First-principles data

## Ga₂AlPAs₂ (space group I4̄m2)
PBE+D3 results
remark: doubtful: it includes the strain energy of another functional's geometry
heat of formation: -0.41 eV/atom

## hcp Li (space group P63/mmc), (0001) surface, 15.0 Å film
r2SCAN meta-GGA results
E_surf: 0.50 J/m^2

## Janus SnSSe, 2D form, 3-layer
r2SCAN+rVV10 results
theoretical band gap: 0.92 eV
measured: SnSSe (alloy, P-3m1): band gap = 1.59 eV (nanostructure, diffuse reflectance)

## Mg₂AlN₂I (space group I4̄m2), lithium-on-magnesium substitution (LiMg) (4-fold site), sublattice concentration 1/10
SevenNet-0 (machine-learned potential) results
energy of substitution: 1.38 eV

## ZrSnS₄ (space group P2/m), 2D form, 2-layer
optB86b-vdW results
theoretical band gap: 0.18 eV

## ordered Mg₀.₆Zn₀.₄O (space group Immm)
DFT (PBE) results
theoretical max. energy gap near EF: 2.488 eV
theoretical energy gap between occupied and unoccupied states: 2.488 eV

## ordered Si₁.₅Ge₁.₅N₄ (space group Pm)
DFT (PBEsol) results
a-axis length: 7.815 Å
unit cell dimension b: 2.995 Å
c lattice constant: 7.845 Å
β (conventional cell): 119.7 degrees

## HgZnSSe (space group P3m1), neutral native sulfur interstitial (Sᵢ), simulation box of 36 atoms
HSE06 hybrid DFT results
theoretical max. energy gap near EF: 1.171 eV
theoretical energy gap between occupied and unoccupied states: 1.171 eV

## aluminium niobate (AlNbO₄) (space group Cmc2₁)
SevenNet-l3i5 (machine-learned potential) results
V/N: 12.5 Å³ per atom

## Ge5Si2C (space group P3m1), neutral Si vacancy (next to 4 Ge), under -0.5% of biaxial strain in the (0001) plane (on the ordered crystal's own axes), 32-atom cell
DFT-LDA results
near-Fermi-level density of states (DOS, window half-width ≈ 0.4 eV): 0.210 states/eV per atom

## TiSn3S4Se4 (space group P3m1), Sb substituting for Sn (next to 6 Se), 1 in 9
PBE+D3(BJ) results
theoretical energy gap between occupied and unoccupied states: 0.000 eV

## α-cristobalite-like CO2 (space group P41212), (101) surface, 9.9 Å film
r2SCAN meta-GGA results
electron affinity: 4.34 eV

## Cu₂Al₃ (space group P1̄), neutral nitrogen interstitial defect (Nᵢ), simulation box of 35 atoms
DFT (PBEsol) results
near-Fermi-level density of states (DOS, window half-width ≈ 0.4 eV): 0.307 states/eV per atom

## MgZnSn₂O₆ (space group R3), neutral missing zinc atom (VZn), 40-atom cell, chemical potentials of the pure elements
DFT (PBEsol) results
formation energy: 6.42 eV

## (112̄0)-oriented GaAlNP surface (space group P3m1), 5.2 Å thick
HSE06 hybrid DFT results
VBM depth below vacuum: 5.85 eV

## ordered ZnS₀.₇₅Se₀.₂₅ (space group P3m1)
PET-OMAD-S (machine-learned potential) results
V/N: 20.0 Å³ per atom

## AlB2-type hafnium diboride (space group P6/mmm), neutral hydrogen interstitial defect (Hᵢ), simulation box of 24 atoms
r2SCAN meta-GGA results
greatest distance moved by any host atom: 0.057 Å

## ordered Ge₀.₁₂₅Si₀.₈₇₅ (space group R3m), magnesium-on-silicon substitution (MgSi) (site 1 of 7), sublattice concentration 1/28
DFT (PBEsol) results
theoretical energy gap between occupied and unoccupied states: 0.000 eV

## alpha-molybdic oxide, 2D form, 1 layer thick
r2SCAN+rVV10 results
mean NN distance: 1.758 Å
thickness between the outermost atoms: 6.283 Å
a-axis length: 3.669 Å
unit cell dimension b: 3.873 Å

## akimotoite (magnesium metasilicate) (space group R3̄), neutral silicon-on-magnesium antisite (SiMg), 40-atom cell, chemical potentials of the pure elements
DFT-LDA results
formation energy: 6.03 eV

## MgCuAs (space group P4/nmm)
DFT (PBE) results
theoretical band gap: 0.00 eV

## PbSnO₂ (space group P4/nmm), 2D form, 4-layer
rev-vdW-DF2 results
electron affinity: 4.03 eV

## TiZrN2 (space group P4/mmm), (110) surface, 8.8 Å film
r2SCAN+SOC results
remark: doubtful: it includes the strain energy of another functional's geometry
E_surf: 1.45 J/m^2

## CdI2-type germanium(II) iodide, 2D form, 3-layer
DFT (PBEsol) results
theoretical direct band gap: 2.024 eV
measured: bulk GeI2 (P-3m1): band gap = 2.59 eV (optical measurement)

## B31 rhodium monogermanide
DFT (PBEsol) results
near-Fermi-level density of states (DOS, window half-width ≈ 0.2 eV): 0.493 states/eV per atom

## HfTiN₂Br₂ (space group Pmm2)
r2SCAN+rVV10 results
theoretical band gap: 1.33 eV

## HfMoC (space group P3m1), oxygen-on-carbon substitution (OC), sublattice concentration 1/9
RPBE results
near-Fermi-level density of states (DOS, window half-width ≈ 0.4 eV): 0.527 states/eV per atom

## GaAl4Sb5 (space group Imm2), neutral Sb interstitial, 30-atom cell
r2SCAN meta-GGA results
greatest distance moved by any host atom: 1.845 Å

## GaBP₂ (space group P3m1), neutral phosphorus-on-gallium antisite (PGa), 36-atom cell, chemical potentials of the pure elements
DFT (PBEsol) results
formation energy: 1.54 eV

## Be2PI (space group R3m), sheet, 2 layers
PBE+D3(BJ) results
cleavage energy Ecl: 0.47 J/m^2

## Ti2CTe2 (space group I4/mmm)
rev-vdW-DF2 results
V/N: 22.3 Å³ per atom

## PtAsBr (space group P3m1), 2D form, 4-layer
DFT (PBE) results
remark: doubtful: the smearing may have much effect on the result
electron affinity: 5.24 eV